Calculated properties

Calculations on PbNbO3 (Pm-3m) with PBEsol yield a volume of 13.2 Å³ per atom. Calculations on Pt₃Zn₃Sb₂ (Pmm2) (at 8 GPa) with PET-OMAD-S (machine-learned potential) yield a volume of 15.9 Å³ per atom. Calculations on Zr3TiN4 (P4/mmm) (-0.75% biaxial strain in the (001) plane) with PET-MAD-S 1.6 (machine-learned potential) yield a volume of 11.5 Å³ per atom. With WC, we obtain for HfSnO₄ (Cmmm) (at 2.5 GPa) a volume of 12.2 Å³ per atom. Measurements on GaN (P63mc) find a volume of 11.52 Å³/atom (diffraction). Calculations on rock-salt GaN with PBEsol yield a volume of 9.6 Å³ per atom. With PBE+D3(BJ), we obtain for Zn₂AsBr (R3m) a volume of 25.0 Å³ per atom. Calculations on SnSi₇ (Pm) ((100)-plane biaxial strain: +0.75%) with PBE yield a volume of 22.4 Å³ per atom. Calculations on SrCa₂Mn₂O₆ (I4/mmm) with PBE+U yield a volume of 13.2 Å³ per atom. With PET-MAD-S 1.6+D3(BJ) (machine-learned potential), we obtain for InBNAs (P6̄m2) a volume of 17.5 Å³ per atom. With MACE-MPA-0 (machine-learned potential), we obtain for Tl3Cu5O4 (C2) a volume of 19.0 Å³ per atom. With r2SCAN, we obtain for WTiRu₂O₈ (P2/m) (under uniaxial strain of +0.75% in the [001] direction) a volume of 10.8 Å³ per atom. Calculations on AgAl₃ (P4/mmm) with r2SCAN yield a volume of 16.2 Å³ per atom.